Computed values

## CBr₂Se₄ in Pna2₁, No. 33, under an applied pressure of 1.5 GPa
rVV10 results
remark: without LO-TO splitting
top zone-centre optical mode: 837 1/cm

## Hf₄Pt₄TlInSb₂ in I4̄, No. 82
PET-OMat-S (machine-learned potential) results
VRH shear modulus G: 61.22 GPa
E_VRH: 158.7 GPa
elastic stiffness constant C11: 199.9 GPa
elastic stiffness constant C12: 95.82 GPa
elastic stiffness constant C13: 95.08 GPa
elastic stiffness constant C33: 197.3 GPa

## Sr₂CuFeO₃S in P4/nmm, No. 129
MGGAC results
D(E) averaged from about 0.4 eV below to about 0.4 eV above E_F: 0.110 states/eV per atom
spin polarization ratio near the Fermi energy: -60.29 %
maximum spin magnetic moment on a single atom: 4.073 μ_B
expt.: ordered moment = 3.42 μB (for Fe, 1.5 K, neutron powder diffraction)

## ErSeI in Pmmn, No. 59, (001) plane strained biaxially by -0.5%
r²SCAN+D3(BJ) results
remark: not the ground state
net magnetic moment μ: 1.00 μB/atom